Simulation summary

crystal, symmetry, system, method, remark, result, experiment
ZrGeTe, P4/nmm, -1.2% uniaxial strain along [001], DFT (LDA), -, volume per atom 20.5 Å^3/atom, unstrained ZrGeTe (P4/nmm): volume 21.42 Å³/atom (diffraction)
Hf3SnO8, "Amm2, no. 38", -, DFT-r2SCAN, -, calculated bandgap 3.80 eV, -
GaP, "R-3m, no. 166", (0001) in-plane biaxial strain of +1.5%, DFT-PBEsol, -, volume per atom 20.7 Å^3/atom, unstrained GaP (F-43m): volume 20.24 Å³/atom (diffraction)
Li2MgPb, "P63/mmc, no. 194", (10-10) in-plane biaxial strain of -1.2%, DFT-r2SCAN, -, volume per atom 22.3 Å^3/atom, unstrained Li2MgPb (Fm-3m): volume 19.49 Å³/atom (diffraction)
ordered GaSe0.25S0.75, "P3m1, no. 156", at a pressure of 2 GPa, PBE+D3(BJ), -, relative volume variation -4.966 %, -
GaAlSbBi, "P3m1, no. 156", (0001) in-plane biaxial strain of +0.75%, DFT-PBE, -, lowest zone-center optical phonon frequency (negative if imaginary) 33.25 1/cm, -
YLuAl2O6, "P-3m1, no. 164", -, DFT-PBE, -, orientationally averaged effective hole mass (harmonic average) 1.204 m0, -
ZnGeN2, R3m, -, DFT-PBE, doubtful: it includes the strain energy of another functional's geometry, E_f 0.03 eV per atom, -